First-principles data

| compound | symmetry | system | method | remark | result | observed |
|---|---|---|---|---|---|---|
| AlFeLa₂O₆ | P4/mmm, no. 123 | - | DFT-PBE | - | formation energy -2.83 eV/atom | - |
| Ta2V2C3Si | R3m | - | DFT (LDA) | - | average DOS within approximately ±0.2 eV of the Fermi level 0.573 states/eV per atom | - |
| α-O₃Ti₂ | - | - | DFT-PBE | doubtful | average DOS within approximately ±0.2 eV of the Fermi level 0.411 states/eV per atom | - |
| Br₂MoP₂W | P6̄m2, no. 187 | at the lattice parameters of WMoP₂Cl₂ | DFT (LDA) | - | average DOS within approximately ±0.2 eV of the Fermi level 0.763 states/eV per atom | - |
| Al₂As₅In₄Sb | Cm, no. 8 | -1% (100) biaxial strain | DFT-HSE06 | - | calculated band-gap energy 0.97 eV | - |
| Cd₄SeTe₃ | P4̄3m, no. 215 | +3% (111) biaxial strain | PET-OMAD-S (machine-learned potential) | - | volume 33.8 Å³ per atom | - |
| SrSnF4 | R-3m | - | SevenNet-l3i5 (machine-learned potential) | - | bulk modulus 68 GPa | - |
| InN | F-43m | - | DFT-PBEsol | - | volume 15.4 Å³ per atom | InN (P63mc): volume = 15.39 Å³/atom (diffraction) |
| perovskite SrTaNO2 | I4/mcm | - | DFT-PBEsol | - | m_h* (harmonic average over directions) 0.370 m_0 | - |
| Ta3SiC4 | P-43m | - | DFT-PBEsol | - | formation energy 0.14 eV/atom | - |
| Ba₂O₆ScTa | Pmm2, no. 25 | - | DFT-PBE | - | calculated band-gap energy 1.29 eV | Ba2O6ScTa (Fm-3m): band gap = 4.66 eV (powder, diffuse reflectance) |
| Ca3Ag3P2As | P-6 | - | PET-OMat-S (machine-learned potential) | - | volume 20.7 Å³ per atom | - |